formula, symmetry, method, remark, result, experiment
Mg4TaVAs6, Cm, DFT-PBEsol, -, frequency of the lowest Γ-point optical mode (negative values denote imaginary frequencies) 30.23 cm^-1, -
AgZnInS3, Cm, DFT-r2SCAN, -, unit cell dimension a 13.31 angstrom; lattice parameter b 3.960 angstrom; lattice parameter c 5.755 angstrom; density ρ 4.663 g/cm³; average nearest-neighbor distance 2.382 angstrom; average bond length from S to its 4 closest atoms 2.460 angstrom, -
Ge7Sn, Cm, SevenNet-0 (machine-learned potential), without LO-TO splitting, top zone-centre optical mode 204 cm^-1, "Ge0.875Sn0.125 (alloy, diamond cubic, biaxially strained, Fd-3m): highest zone-centre phonon 295 cm⁻¹ (film, 125 K, Raman spectroscopy)"
RuNiGaMg, Pmmm, PET-OMat-S (machine-learned potential), without LO-TO splitting, top zone-centre optical mode 366 cm^-1, -